Computed values

| Crystal | Symmetry | Case | Functional | Remark | Result | experimental value |
|---|---|---|---|---|---|---|
| CrMgO6Sr2 | I4/m | - | DFT-HSE06 | doubtful | calculated smallest direct gap 1.482 eV; hole mass (harmonic mean over directions) 1.255 m_e | - |
| aluminium antimonide (AlSb) | F-43m | +2% uniaxial strain along [110] | DFT-PBEsol | - | calculated smallest direct gap 1.316 eV | unstrained AlSb (F-43m): smallest direct gap = 2.3 eV |